Q: What does HSE06 give for Pb₅SSeTe₃ [No. 160]?
A: The calculated direct band gap is 1.048 eV and the orientationally averaged effective hole mass (harmonic average) is 0.133 m0.

Task: estimate the LDA result for BaSnTeO₆ [No. 188].
Answer: calculated direct band gap 2.958 eV

Task: estimate the GW (G0W0 from r2SCAN) result for In4GaP4Sb [Imm2] (at 1.5 GPa).
Answer: calculated direct band gap 0.938 eV

Q: What does PBEsol give for AlScIn2N4 [C2/m]?
A: The calculated direct band gap is 1.840 eV.

Q: What does r2SCAN give for SrHfO₃ (strontium hafnium oxide) [No. 63] (+3% (001) biaxial strain, out-of-plane dimension fixed)?
A: The calculated direct band gap is 3.726 eV.
In the lab, SrHfO3 (Pnma) shows a band gap of 6.1 eV (film, spectroscopic ellipsometry).

Q: What does PBE0 give for La₃AuS₆ (lanthanum gold sulfide) [No. 2] (-3.6% (001) biaxial strain)?
A: The calculated direct band gap is 2.529 eV, the strain energy per atom is 23.30 meV atom⁻¹ and the mean in-plane stress σ_∥ (positive = tensile) is -4.088 GPa.

Task: estimate the LDA result for Zn₆STe₅ [No. 21].
Answer: calculated direct band gap 0.981 eV

Q: What does OFR2 give for ZnS [P63mc]?
A: The calculated direct band gap is 2.220 eV.
In the lab, ZnS (sphalerite, F-43m) shows a band gap of 3.67 eV.